Crystal  Symmetry  Case  Method  Remark  Result  measured
SnGe2SiO8  Cmmm  +1.6% uniaxial strain along [010]  HSE06@PBE  -  calculated band gap E_g 3.69 eV  -
zirconium oxide  -  ultrathin sheet  GGA-PBEsol  -  EA 3.38 eV  -
nickel monoaluminide  R-3m, No. 166  -  GGA-PBEsol  -  cell volume per atom 12.2 Å³ per atom  NiAl (Pm-3m): volume = 11.96 Å³/atom (diffraction)
Cd2Be3Se5  I-4m2, No. 119  -  r²SCAN  -  CBM effective mass 0.18 m_e  -
Sn4Si7C  P3m1  -  GGA-PBEsol  -  bulk elastic modulus 71 GPa  -
SrBeSi  Pnma  -  DFT-LDA  -  DOS within ~0.4 eV of E_F 0.241 states/eV per atom  -
ZnPbP2  Aem2, No. 39  -  mBJ  -  calculated E_g (direct) 0.280 eV  -
Ba2MnS3  Pnma, No. 62  -  HISS  not the ground state  calculated band gap E_g 2.69 eV  -
ordered Sn0.375Ge0.625Se  Cm, No. 8  Cm order with 75% unlike pairs  HSE  -  calculated band gap E_g 1.28 eV  -
FePt3B4  Pmm2, No. 25  on the lattice of FeNi3B4  GGA-PBEsol  -  mean distance to the closest neighbouring atom 1.914 angstrom; mean bond length between the Pt site and its 7 nearest neighbours 2.159 angstrom  -
MgAg2SiTe4  I-42m, No. 121  -1% uniaxial strain along [110]  N12  -  CBM effective mass 0.11 m_e  -
HfTa3CN2  Imm2  -  PET-OMAD-S (machine-learned potential)  -  frequency of the lowest Γ-point optical mode (negative values denote imaginary frequencies) 110.9 cm-1  -
Y3FeMg5  P-62m, No. 189  -  HISS  not the ground state  calculated band gap E_g 0.00 eV  -
W2S3  P21/m, No. 11  -  PET-OMat-S (machine-learned potential)  -  cell volume per atom 16.6 Å³ per atom  -
Ba2UCuO6  I4/mmm, No. 139  -  PBEsol+U  -  net magnetization 0.10 μ_B/atom  -
Li6Cu2In  Immm  -  HSE  -  calculated band gap E_g 0.00 eV  -